Computed values

AuRhSe2 in P6_3/mmc (shear strain of +2.25% between the [0001] and [11-20] directions) was studied in mBEEF, where its energy relative to the unstrained structure equals 0.587 meV/atom and its shear stress σs equals 0.384 GPa. NaCaLaBr6 in P3 was studied in PET-MAD-S 1.6 (machine-learned potential), where its minimum optical phonon frequency ω_min at the Γ point (imaginary modes negative) equals 50.93 1/cm. Fe2PdAlC in P4/mmm was studied in GGA-PBEsol, where its magnetic moment equals 0.51 μB per atom. In experiments on ZnSiO3 (R-3), the bulk modulus is 216 GPa (powder, static compression to 12 GPa). ilmenite-type zinc metasilicate was studied in PET-OMat-S (machine-learned potential), where its K0 equals 182 GPa.